{"formula": "K2NaInP2", "sg": "Ibam", "xc": "HSE06", "net moment [μB/atom]": 0.00}
{"formula": "Sc₄SbTe₃", "sg": "I4/mmm, no. 139", "xc": "r²SCAN", "volume [Å³/atom]": 25.5}
{"formula": "In₅Li₂", "sg": "C2/m, no. 12", "xc": "r²SCAN", "energy of formation [eV/atom]": -0.21}
{"formula": "AsPO₅", "sg": "P2₁2₁2₁, no. 19", "xc": "r²SCAN", "bulk modulus [GPa]": 120}
{"formula": "PtGeTe", "sg": "P213", "case": "(110) surface", "xc": "r²SCAN", "surface energy [J/m2]": 1.04}
{"formula": "orthorhombic perovskite scandium orthoaluminate", "xc": "a thermal average over PBEsol's bands (fitted to HSE06's)", "electrons' conductivity mass on HSE06's bands [mₑ]": 3.402}
{"formula": "RuMn₂Ba₃O₉", "sg": "Cm, no. 8", "xc": "r2SCAN+U", "largest atomic moment [μB]": 3.19, "magnetisation [T]": 0.00, "lead of parallel spins over the best other order [meV per magnetic atom]": -80.9}
{"formula": "Ga₂Ta₃Hf", "sg": "P6̄m2, no. 187", "case": "spin-orbit: if heavy", "xc": "the Boltzmann equation for a metal (on r2SCAN's electron-phonon coupling, with PBEsol's spin-orbit correction)", "phonon-limited resistivity at 300 K [μΩ cm]": 57.42, "phonon-limited resistivity at 300 K along the best direction in r2SCAN, with any correction for spin-orbit coupling [μΩ cm]": 40.73, "ratio of the highest to the lowest resistivity by direction in r2SCAN, with any correction for spin-orbit coupling": 1.77, "mean free path of electrons at 300 K in r2SCAN, with any correction for spin-orbit coupling [nm]": 3.5, "Drude lifetime of the electrons at 300 K in r2SCAN, with any correction for spin-orbit coupling [fs]": 7.0, "resistivity at 300 K of a square wire 8 nm wide in r2SCAN, with any correction for spin-orbit coupling [μΩ cm]": 56.3}
{"formula": "Nb3Sb", "sg": "Pm-3n", "xc": "r²SCAN", "net moment [μB/atom]": 0.00}
{"formula": "Fe₁₁Si₅", "sg": "Pm3̄m, no. 221", "xc": "r²SCAN", "remark": "the magnetic order is undecided", "largest atomic moment [μB]": 2.81, "magnetisation [T]": 1.09, "size of the spin polarisation at Fermi level [%]": 39, "lead of parallel spins over the best other order [meV per magnetic atom]": 15}
{"formula": "Ni7Zn6Ge2", "sg": "Fd-3m", "xc": "r2SCAN, with independent particles", "film's extinction coefficient k at 248 nm": 2.32, "film's refractive index n at 248 nm": 1.98}
{"formula": "NaCl-type cadmium monosulfide", "measured": "CdS (P63mc): band gap = 2.42 eV, density = 4.82 g/cm³ (300 K)", "xc": "HSE06+D3", "computed least direct gap [eV]": 3.10, "density [g/cm³]": 6.18, "energy above competing phases [meV/atom]": 42}
{"formula": "stannite InZn₂CuSe₄", "xc": "HSE06", "computed band gap [eV]": 1.44}
{"formula": "Sc4SbS2", "sg": "Cmcm", "xc": "r2SCAN+rVV10, from the optical spectrum", "plasma energy of the free electrons [eV]": 2.14}
{"formula": "potassium metaarsenate", "sg": "P1̄, no. 2", "measured": "KAsO3 (P21/c): volume = 17.39 Å³/atom (300 K, diffraction)", "xc": "r²SCAN", "volume [Å³/atom]": 17.6}
{"formula": "barium monoferrite", "sg": "P6₃, no. 173", "xc": "HSE06", "computed band gap [eV]": 4.61}
{"formula": "V₃CP", "sg": "Cmcm, no. 63", "xc": "GGA-PBEsol", "bulk modulus [GPa]": 245}
{"formula": "AlMg₂AgS₄", "sg": "I4̄2m, no. 121", "xc": "r2SCAN+rVV10", "bulk modulus [GPa]": 66}
{"formula": "calcium scandium oxide", "sg": "Pnma, no. 62", "measured": "volume = 11.80 Å³/atom (diffraction)", "xc": "r2SCAN0", "volume [Å³/atom]": 11.6}
{"formula": "Sr₄N₂Cl₅", "sg": "Immm, no. 71", "case": "(011) surface plane", "xc": "r2SCAN+rVV10", "surface energy [J/m2]": 0.38}
{"formula": "In₂SiTe", "sg": "I4̄2d, no. 122", "xc": "derived from AMSET without the carriers' screening of phonons (r2SCAN's bands fitted to HSE06's, with spin-orbit coupling), and from the phonons' Boltzmann equation (r2SCAN+rVV10)", "peak figure of merit with holes at 900 K for the lattice scaled from 300 K": 0.98}
{"formula": "Zn₂SiS₄", "sg": "I4̄, no. 82", "xc": "r²SCAN", "density [g/cm³]": 3.40, "energy above competing phases [meV/atom]": 25, "cohesive energy [eV/atom]": 3.64}
{"formula": "MgSrBaP₂", "sg": "Cmc2₁, no. 36", "case": "temperature: 900, bands: hse06, carriers: electrons, doping: 19", "xc": "AMSET without the carriers' screening of phonons (r2SCAN's bands fitted to HSE06's, with spin-orbit coupling)", "mobility of electrons at 900 K by AMSET [cm²/(V s)]": 14, "mobility of electrons at 900 K by AMSET along the second-best axis [cm²/(V s)]": 7, "share of polar phonons in the pure crystal's scattering of electrons at 900 K [%]": 96, "rate at which polar phonons scatter electrons in the pure crystal at 900 K [per ps]": 274.2, "mobility with 10¹⁹ electrons per cm³ at 900 K by AMSET [cm²/(V s)]": 13, "conductivity with 10¹⁹ electrons per cm³ at 900 K by AMSET [S/cm]": 21}
{"formula": "CuNi₃TbB", "sg": "P6/mmm, no. 191", "xc": "r²SCAN", "volume [Å³/atom]": 12.4}